First-principles data

crystal  symmetry  system  functional  remark  result  measured
antifluorite Li$_{2}$Se  -  +0.5% biaxial strain in the (110) plane  r2SCAN  -  elastic strain energy 0.158 meV/atom; mean in-plane stress σ$_{∥}$ (positive = tensile) 0.402 GPa  -
trigonal Se  -  -  LDA  -  atomic volume 23.0 Å³/atom  volume 27.26 Å³/atom (diffraction)
B1 PbTe  -  -  GW (G₀W₀@PBE)  -  theoretical minimum direct band gap 1.095 eV  smallest direct gap 0.32 eV (rocksalt, 300 K, direct)
TiGeO$_{4}$  Pmmm  -2% uniaxial strain along [100]  PBE  -  electron effective mass 0.51 m0  -
Ag$_{2}$CuAl$_{2}$  R3m  -  LAK  -  N(E) within ~0.2 eV of E$_{F}$ 0.207 states/eV per atom  -
Pd$_{2}$NiSi$_{6}$  Immm  -  MACE-MPA-0 (machine-learned potential)  -  lowest zone-centre optic mode frequency (negative when imaginary) 52.09 cm^-1  -
Ca$_{2}$Pr$_{3}$FeAl$_{8}$  R3m  -  PBE  -  cell length a 5.655 angstrom; c lattice constant 34.38 angstrom  -
Mn$_{2}$AuZn  P4/mmm  +0.75% uniaxial strain along [110]  WC  not the ground state  magnetic moment 1.92 μB per atom  -
TlSe-type In$_{0.5}$Ga$_{0.5}$Se  -  -3% biaxial strain in the (100) plane  PET-OMAD-S (machine-learned potential)  -  elastic strain energy 10.08 meV/atom; mean in-plane stress σ$_{∥}$ (positive = tensile) -2.334 GPa  -
CaHgCl$_{4}$  -  2D sheet  PBE+D3(BJ)  -  theoretical minimum direct band gap 2.786 eV  -
ZrSn$_{2}$S$_{6}$  -  2D sheet  LDA  -  electron affinity (EA) 5.87 eV  -
SnPbZr$_{2}$O$_{6}$  Pmm2  -  PBE  -  atomic volume 14.9 Å³/atom  -